DFT results

compound	space group	case	functional	remark	result	measured
Cu2C	Fm-3m	-	PBEsol+SOC	-	density of states within about 0.2 eV of the Fermi level 0.495 states/eV per atom; mean Fermi velocity 6.742 10⁵ m/s	-
TlCr₂	No. 139	-	HSE06	-	elastic Debye temperature 388.3 K	-
ZnPbS₂	No. 31	-	optPBE-vdW	-	mean electron mass 0.47 electron masses	-
Mo₅Ta	No. 123	-	PBEsol	-	resistivity times mean free path, ρλ (along c) 7.632 10⁻¹⁶ Ω m²	-
Mg₂AgCa₃	No. 123	-	r2SCAN	-	resistivity from phonons at 300 K (in the basal plane) 11.84 μΩ cm; resistivity from phonons at 300 K (along c) 13.29 μΩ cm; electron-phonon coupling constant λ 0.312; electrons' mean free path at 300 K 10.15 nm	-
Mo₂VWS₈	No. 187	constrained to the WHfMo₂S₈ lattice	rVV10	-	net moment 0.1 μB per atom	-
NiMo₂Si₂	No. 127	-	r2SCAN	-	density of states within about 0.2 eV of the Fermi level 0.534 states/eV per atom	-
Al₆AuBa	No. 123	-	PBEsol	without LO-TO splitting	top optical phonon 379 cm⁻¹	-
Al₂GaFe₃	No. 123	-3.6% (001) biaxial strain	r2SCAN	-	net moment 0.8 μB per atom	-
HfZnN₂	No. 156	at 10 GPa	r2SCAN	-	lattice constant a 3.194 Å; lattice constant c 5.195 Å; density 9.838 g/cm³; mean distance to the nearest neighbour 1.995 Å; shortest distance from Zn to its first shell of neighbours 1.898 Å; longest distance from Zn to its first shell of neighbours 2.098 Å	-
Cd₅MgS₆	No. 8	-	LDA	-	calculated band gap 1.1 eV	-
PtHf₂Si₂	No. 71	-	SevenNet-0 (machine-learned potential)	-	bulk modulus 182 GPa	-
Sn₃ScC₃N	No. 6	-	r2SCAN	without LO-TO splitting	top optical phonon 652 cm⁻¹	-
Co₅Ru	No. 65	-	PBEsol+SOC	-	net moment 1.4 μB per atom	-
Pd₆YSb	No. 123	-	PBEsol	-	resistivity at 300 K 35 μΩ cm	-
Al₂CaGe₂O₈	No. 147	constrained to the SrAl₂Ge₂O₈ lattice	mTASK	-	calculated band gap 6.3 eV	-
Pt₂PdTeS₄Se	No. 1	-	r²SCAN+rVV10	-	calculated band gap 0.0 eV	-
Ti2IrN	R-3m	-	PBEsol	-	bulk modulus 258 GPa	-
AlGaInBSb₄	No. 6	-	r2SCAN	-	volume 28 Å³ per atom	-
ZnNiNa₂O₄	No. 10	uniaxial [100] strain of -2.4%	PBEsol	-	calculated band gap 0.0 eV	-
TiSi4C5	Imm2	-	r2SCAN	-	mean electron mass 0.39 electron masses	-
BaGeP2	I-42d	-	PBEsol	-	mean electron mass 0.34 electron masses	-
Hf2TaNbC4	I4/mmm	-	LDA	doubtful: it includes the strain energy of another functional's geometry	energy of formation -0.8 eV per atom	-
TlPbKBr₆	No. 149	-	LDA	-	mean electron mass 0.85 electron masses	-
RuMoW₂	No. 225	-	PBEsol	-	volume 15 Å³ per atom	-
BeRb₂Cs₂AsP	No. 160	+2.25% (0001) biaxial strain	PBEsol	-	lowest optical phonon at the zone centre (negative if imaginary) 29.14 cm⁻¹	-
ZrTiNiSi3	Amm2	-	r²SCAN-L	-	energy of formation -0.5 eV per atom	-
MnSiO3	R-3	-0.8% biaxial strain in the (0001) plane	MACE-MPA-0 (machine-learned potential)	-	volume 10 Å³ per atom	unstrained MnSiO3 (P-1): volume 11.50 Å³/atom (diffraction)
GaPOS₃	No. 1	uniaxial [001] strain of +1.2%	LDA	-	calculated smallest direct gap 2.912 eV	-
Pd₃VSe₄	No. 215	constrained to the VNi₃Se₄ lattice	vdW-DF-cx	-	density of states within about 0.2 eV of the Fermi level 0.920 states/eV per atom	-
PdC₂	No. 205	-	SCAN+rVV10	-	volume 10 Å³ per atom	-
SnZnCu₂SeTe₃	No. 8	+3% (001) biaxial strain	PET-OMat-S (machine-learned potential)	without LO-TO splitting	top optical phonon 186 cm⁻¹	-